Computed values

Compound, Space group, Case, Theory, Average volume per atom [A^3/atom], measured
α-MoSi₂, -, -1% (110) biaxial strain, CHGNet 0.3.0 (machine-learned potential), 14, unstrained MoSi2 (I4/mmm): volume 13.42 Å³/atom (diffraction)
KHgSb, P63/mmc, -1.5% uniaxial strain along [1-100], DFT-PBEsol, 34, -
Ga₄Al₃As₇ (gallium aluminum arsenide), No. 8, "Cm-ordered, unlike-pair fraction 43%", MACE-MPA-0 (machine-learned potential), 24, -
TiGe (titanium germanide), No. 216, -, rev-vdW-DF2, 25, -
AlN (aluminum nitride), -, -, RPBE, 11, volume 10.43 Å³/atom (diffraction)
Li₂ClF, No. 123, -, DFT-PBEsol, 13, -
In₅P₃As₂, No. 44, -, GFN1-xTB (tight binding), 27, -
GeSi₃C₄, No. 156, -, DFT-PBEsol, 11, -
CaMnSSe, No. 8, -1.6% [100] uniaxial strain, PET-OMat-S (machine-learned potential), 22, -
intermetallic Ag₂Cu₃Al₃, No. 12, -, DFT (r2SCAN), 14, -
LiCr2InF8, I422, -, DFT-PBE, 12, -
intermetallic MgIn₃, No. 221, -, DFT (LDA), 23, -
HfZrSSe3, P3m1, -0.75% biaxial strain in the (0001) plane, PBE+D3(BJ), 23, -
NaBaCeAsO₆, No. 216, -3% (001) biaxial strain, PET-OMat-S (machine-learned potential), 13, -
Mn₃SnC (manganese tin carbide), No. 221, -, optB86b-vdW, 12, -
ZnSnO3, R32, at 7.5 GPa, rigid-ion Morse (force field), 11, -